crystal & space group & system & theory & calculated band gap [eV] & lab value \\
\hline
Ru3Ta2 & I4/mmm & - & HSE06 hybrid DFT & 0.00 & - \\
Cu2Sb-type MnAlGe & P4/nmm & -2% uniaxial strain along [001] & vdW-DF-cx & 0.00 & unstrained MnAlGe (P4/nmm): band gap = 0 eV (metallic, no gap) \\
NiSiTi & P-62m & - & HSE06 hybrid DFT & 0.00 & - \\
CaINSr & P-3m1 & (0001) plane strained biaxially by -1.5%, remaining dimensions unchanged & r2SCAN meta-GGA & 2.42 & - \\